Simulation summary

r²SCAN predicts that Fe3Si in Fm-3m has a bulk modulus B of 180 GPa.
r2SCAN+D3(BJ) gives SbAs3Se6 in P21/m (+0.8% uniaxial strain along [100]) an average volume per atom of 25.6 Å³/atom.
r²SCAN gives tetragonal Cr5B3 in I4/mcm, no. 140 (applied [001]–[100] shear of +3.38%) a mean distance to the closest neighbouring atom of 2.065 angstrom, a shortest Cr–neighbor distance in the first coordination shell of 2.120 angstrom and a longest Cr bond length in the first coordination shell of 2.283 angstrom.
r²SCAN gives orthorhombic GaScRbF7 in Amm2, no. 38 (-2.4% uniaxial deformation along [001]) an E_strained − E_unstrained of 2.816 meV atom⁻¹ and a uniaxial normal stress (compression negative) of -2.432 GPa.
MACE-MPA-0 (machine-learned potential) predicts that orthorhombic AuCdTi4 in Pmmn, no. 59 has an average volume per atom of 17.6 Å³/atom.
SOGGA gives monoclinic GeS3 in P2_1/m, no. 11 (in the GeSe3 lattice) (remark: doubtful: the gap is so narrow that the bands may be crossed or inverted) a theoretical E_g (direct) of 0.484 eV.
HSEsol gives monoclinic CBr3F3Ge in C2/m, no. 12 a theoretical bandgap of 4.84 eV.
r²SCAN gives monoclinic ordered Hg0.5Mg0.5S0.75Te0.25 in Cm, no. 8 an average volume per atom of 26.7 Å³/atom.
HSE06 gives lithium niobite (NbLiO2) (-3.6% uniaxial deformation along [11-20]) an average volume per atom of 9.2 Å³/atom. As measured, unstrained NbLiO2 (P63/mmc) has a volume of 9.66 Å³/atom (diffraction).
r²SCAN predicts that monoclinic LiSeAsS in Cm, no. 8 ((100) in-plane biaxial strain of +1%) has a CBM effective mass of 0.12 m_0.
MACE-MPA-0 (machine-learned potential) predicts that Pt2TeSe in P4/mmm has an average volume per atom of 20.6 Å³/atom.
LAK gives trigonal Mo2WTaC4 in P3m1, no. 156 (at a pressure of 4.5 GPa) an electronic density of states near the Fermi level (within about 0.2 eV) of 0.312 states/eV per atom.